First-principles data

At the HSE06+D3 level, AlNbF8 (space group Amm2) shows a mass density of 3.216 g/cm3, a mean NN distance of 1.755 Å and a unit cell dimension a of 5.715 Å.

At the HSE level, Ca2NiAu3Ga4 (space group P-4m2) (+3.6% biaxial strain in the (100) plane) shows an average in-plane stress (tensile positive) of 2.422 GPa.

At the LDA level, CrSeBr (space group C2/m) (spins parallel) shows a net spin moment of 1.00 μB/atom.

According to rSCAN, BiSc3O6 (space group No. 148) has an average electron effective mass of 1.73 m0.

According to r²SCAN, CaAl2S4 (space group I422) (-1.6% uniaxial strain along [100]) has a m_h* (harmonic average over directions) of 1.138 m0, a total energy per atom referenced to zero strain of 0.790 meV per atom and a stress along the uniaxial loading direction (positive for tension) of -0.674 GPa.

According to MACE-MPA-0 (machine-learned potential), Zr2CrWTa4C8 (space group No. 2) (-1.5% isotropic strain within the (001) plane) has a total energy per atom referenced to zero strain of 10.50 meV per atom and an average in-plane stress (tensile positive) of -10.24 GPa.

According to AM05, MoFeIr2 (space group Pmmm) (remark: not the ground state) has a net spin moment of 0.58 μB/atom.

Experiment gives unstrained MnGa2Se4 (I-4) an ordered moment of 4.8 μB (for Mn, neutron powder diffraction at 4.2 and 3 K). At the TPSS level, MnGa2Se4 (space group No. 82) (+0.5% axial strain in the [001] direction) shows a highest spin magnetic moment among all atomic sites of 4.294 μ_B, a total energy per atom referenced to zero strain of 0.058 meV per atom and a stress along the uniaxial loading direction (positive for tension) of 0.149 GPa.

According to MS0, Sn3Hg3Se2Te4 (space group C2/m) (C2/m order with 33% unlike pairs) has a calculated band gap of 0.00 eV.

At the PBEsol0 level, PbCd2S3 (space group P3m1) shows a calculated direct band gap of 2.938 eV.

According to rev-vdW-DF2, BaP2O4H4 (space group No. 68) (+1% axial strain along [001] at fixed cross-section) has a m_h* (harmonic average over directions) of 1.520 m0, a total energy per atom referenced to zero strain of 0.048 meV per atom and a stress along the uniaxial loading direction (positive for tension) of 0.503 GPa.

Experimentally, LiBr (Fm-3m) at ambient pressure has an electronic permittivity of 3.04 (squared refractive index extrapolated from visible to infinite wavelength) and a refractive index of 1.784 (at 589 nm, 298 K). At the GGA-PBEsol level, wurtzite LiBr (space group P63mc) (at 3 GPa) shows a wavenumber of the lowest-lying optical phonon at the Brillouin zone centre (negative if imaginary) of 36.08 cm⁻¹, a ⟨ε_∞⟩ of 3.007, a static refractive index n(0) averaged over directions of 1.734 and a birefringence n_∥ − n_⊥ relative to the optic axis of 0.017.

At the HSE level, Tl2PdF3Br (space group Amm2) (+2.25% shear strain between [001] and [100]) (remark: doubtful) shows a m_h* (harmonic average over directions) of 1.349 m0.

At the GGA-PBEsol level, Zr4Ni5Pt3Sn4 (space group No. 215) shows an enthalpy of formation of -0.62 eV/atom.

At the PET-OMat-S (machine-learned potential) level, TiRhCoSn (space group No. 160) shows an incompressibility of 169 GPa.

According to HSE, Sc5BiTe4 (space group No. 71) has an electronic density of states near the Fermi level (within about 0.2 eV) of 0.522 states/eV per atom.

According to SevenNet-l3i5 (machine-learned potential), ScZnAlSn (space group No. 47) has an incompressibility of 67 GPa.

According to rev-vdW-DF2, Ge5SSe5Te4 (space group No. 156) has an electronic density of states near the Fermi level (within about 0.4 eV) of 0.513 states/eV per atom.

At the rev-vdW-DF2 level, Sn3VS2Se6 (space group No. 156) shows an enthalpy of formation of -0.42 eV/atom.

At the LAK level, Lu3InC (space group No. 221) (+0.8% isotropic strain within the (110) plane) shows an electronic density of states near the Fermi level (within about 0.2 eV) of 0.096 states/eV per atom.

According to HSE, Tl2MnF4 (space group No. 139) has a highest spin magnetic moment among all atomic sites of 4.640 μ_B.

According to SOGGA, W6Mo3Cr3C7N5 (space group P1) (+1% biaxial strain in the (001) plane) has a calculated band gap of 0.00 eV.

According to r2SCAN0, C6H5PO3 (space group P21/m) (at 1 GPa) has a calculated direct band gap of 4.432 eV.

According to PET-OMAD-S (machine-learned potential), Y4SiPTe2 (space group No. 74) (remark: without LO-TO splitting) has a highest phonon wavenumber at q = 0 (without LO–TO splitting) of 311 cm⁻¹.

According to r²SCAN, Ga4Al4P5As3 (space group No. 25) (8 GPa) (remark: doubtful) has an imaginary refractive index (193 nm) of 3.006.

Measurements on Cr3C2 (Pnma) find a volume of 8.98 Å³/atom (diffraction). At the OFR2 level, Cr3C2 (space group No. 127) shows a volume per atom of 8.4 A^3/atom.

At the HSE06+D3(BJ) level, ZrSPo (space group Pnma) (+1% uniaxial strain along [100]) shows a calculated band gap of 0.00 eV.

At the GGA-PBEsol level, V3In (space group No. 123) (same cell size and shape as Nb3In) shows an electronic density of states near the Fermi level (within about 0.2 eV) of 1.294 states/eV per atom, an average electron speed at the Fermi level of 1.705 10⁵ m/s, an isotropic shear modulus μ (Hill approximation) of 32.72 GPa, a Hill Young's modulus E_H of 76.74 GPa, a C11 of 77.24 GPa and a C12 of 8.86 GPa.

According to PET-OMat-S+D3(BJ) (machine-learned potential), gray As (space group R-3m) (-1.2% biaxial strain in the (0001) plane) has a wavenumber of the lowest-lying optical phonon at the Brillouin zone centre (negative if imaginary) of 177.0 cm⁻¹.

At the PBEsol+SOC level, Ta2MnOs (space group No. 123) shows a calculated band gap of 0.00 eV.

Measurements on unstrained LaF3 (P63/mmc) find a volume of 13.70 Å³/atom (diffraction). According to GGA-PBEsol, LaF3 (space group No. 194) (+2% axial strain in the [0001] direction) has a volume per atom of 13.6 A^3/atom.

At the r²SCAN level, Ga5P2AsSb2 (space group No. 119) shows an average electron effective mass of 0.07 m0.